crystal  space group  case  theory  remark  result  experiment
Y₂H₂O₂SeS  Pm  -  DFT-PBEsol  without LO-TO splitting  top optical phonon 3031 cm-1  -
Mg₆PtIn₂  P-62m  -  MACE-MPA-0 (machine-learned potential)  -  energy of formation -0.32 eV/atom  -
tungsten (W)  Im-3m  -  DFT-PBEsol  -  electron-phonon coupling constant λ 0.299; electrons' mean free path at 300 K 17.28 nm  electron–phonon coupling constant = 0.26 (femtosecond pump-probe reflectivity)
MgLuCu₃Ag  R3m  cell parameters taken from MgScCu₃Ag  PET-OMAD-S (machine-learned potential)  -  lowest optical phonon at the zone centre (negative if imaginary) 85.33 cm⁻¹  -
SrMgAsO₄F  C2/c  cell parameters taken from CaMgAsO₄F  DFT-PBEsol  without LO-TO splitting  top optical phonon 857 cm-1  -
bismuth sulfide chloride (BiSCl)  P3m1  -  HSE06+D3(BJ)  -  volume 26.8 Å³/atom  BiSCl (Pnma): volume = 25.33 Å³/atom (diffraction)
tetragonal silicon disulfide  -  +1.6% (100) biaxial strain, out-of-plane dimension fixed  MACE-MPA-0 (machine-learned potential)  -  energy relative to the unstrained cell 2.691 meV/atom; mean in-plane stress, positive in tension 1.124 GPa  -
ordered CsAgSe₀.₅Te₀.₅  P-6m2  -  MACE-MPA-0 (machine-learned potential)  -  energy of formation -0.69 eV/atom  -
TiMo₃S₂Se₆  P3m1  -4.5% (0001) biaxial strain, out-of-plane dimension fixed  r²SCAN+D3(BJ)  -  density of states within about 0.4 eV of the Fermi level 0.182 states/eV per atom; energy relative to the unstrained cell 63.48 meV/atom; mean in-plane stress, positive in tension -11.95 GPa  -
SrGeBr  R-3m  -  hybrid DFT (HSE06)  -  volume 32.4 Å³/atom  -
CdInPd₃Si  R3m  -  DFT (r2SCAN)  -  density of states within about 0.4 eV of the Fermi level 0.399 states/eV per atom; highest zone-centre vibration of the computed cell 404.4 cm⁻¹  -
manganese orthovanadate (Mn₃V₂O₈)  P-1  cell parameters taken from Zn₃V₂O₈  PBE0  -  largest spin moment on one atom 4.503 μB  unstrained Mn3V2O8 (Cmce): ordered moment = 4 μB (for Mn, 3.04 K, neutron powder diffraction)